First-principles data

Task: estimate the r²SCAN result for neutral interstitial lithium in MgMnO3 ilmenite (40-atom host supercell, chemical potentials taken from the elemental phases) (remark: doubtful: it includes the strain energy of another functional's geometry).
Answer: formation energy -1.23 eV

Task: estimate the HSE03 result for a (110) film of InAs (about 9 Å thick, with N for the outermost As) (remark: doubtful: the gap is so narrow that the bands may be crossed or inverted).
Answer: calculated band gap 0.10 eV

Task: estimate the GGA-PBEsol result for monoclinic NaSbTeSe [P2/m].
Answer: formation energy -0.51 eV per atom

Q: What does GGA-PBEsol give for aluminum-site magnesium in wurtzite AlP (1 of 18 replaced)?
A: The lattice constant a is 3.878 Å, the lattice constant c is 6.361 Å, the mean distance from the doped site to its 4 nearest neighbours is 2.488 Å and the change in volume per atom is 0.868 %.

Task: estimate the r²SCAN result for the orthorhombic RuNi2Al3 (100) surface [Cmmm] (4.0 Å slab).
Answer: density of states within about 0.2 eV of the Fermi level 0.669 states/eV per atom

Q: What does r²SCAN give for monoclinic Zr2MoWO10 [Cm] (remark: doubtful)?
A: The electron effective mass is 1.12 electron masses.

Q: What does r²SCAN+D3(BJ)+SOC give for a neutral sulfur vacancy (site 1 of 2) in monoclinic Cu2In2S3Se [C2] (32-atom host supercell, chemical potentials taken from the elemental phases) (remark: doubtful: it includes the strain energy of another functional's geometry)?
A: The formation energy is 2.36 eV.

Q: What does GGA-PBEsol give for a sheet of ZrS2?
A: The lattice constant a is 3.628 Å, the mean distance to the nearest neighbour is 2.547 Å, the height between the outermost atoms is 2.899 Å and the mean distance from S to its 3 nearest neighbours is 2.547 Å.

Q: What does LDA give for rhombohedral CoPt [R-3m]?
A: The volume is 12.8 Å³ per atom.
Experimentally, CoPt (P4/mmm) has a volume of 13.34 Å³/atom (diffraction).

Task: estimate the PBE+D3(BJ) result for a sheet of orthorhombic NiNb2S5 [Cmcm] (layer count 1).
Answer: formation energy -0.91 eV per atom

Q: What does r²SCAN give for the orthorhombic SnSiO4 (010) surface [P2_12_12] (7.4 Å slab)?
A: The ionization energy is 7.30 eV.

Task: estimate the GGA-PBEsol result for a neutral silicon vacancy (site 2 of 2) in tetragonal GeSi5N8 [I-4] (periodic cell with 28 atoms).
Answer: mean outward shift of the defect site's first shell of neighbours 0.183 Å and largest shift of a host atom 0.228 Å

Q: What does r²SCAN give for neutral antisite hafnium on the zirconium sublattice in trigonal Hf2ZrCN2 [P3m1] (periodic cell with 24 atoms)?
A: The density of states within about 0.4 eV of the Fermi level is 0.272 states/eV per atom.

Task: estimate the LDA result for copper-site manganese (site 1 of 4) in tetragonal Pt2NiCu9 [P4/mmm] (x_Mn = 5.56%).
Answer: lattice constant a 3.610 Å, lattice constant c 10.65 Å, mean distance from the doped site to its 12 nearest neighbours 2.531 Å and change in volume per atom 0.553 %

Q: What does PET-MAD-S 1.6 (machine-learned potential) give for a sheet of monoclinic MoReSe4 [Cm] (layer count 1) (remark: doubtful: it includes the strain energy of another functional's geometry)?
A: The formation energy is -0.45 eV per atom.

Task: estimate the r²SCAN+D3(BJ) result for a sheet of WMoTe4 [Cm] (1 layer).
Answer: electron affinity 3.77 eV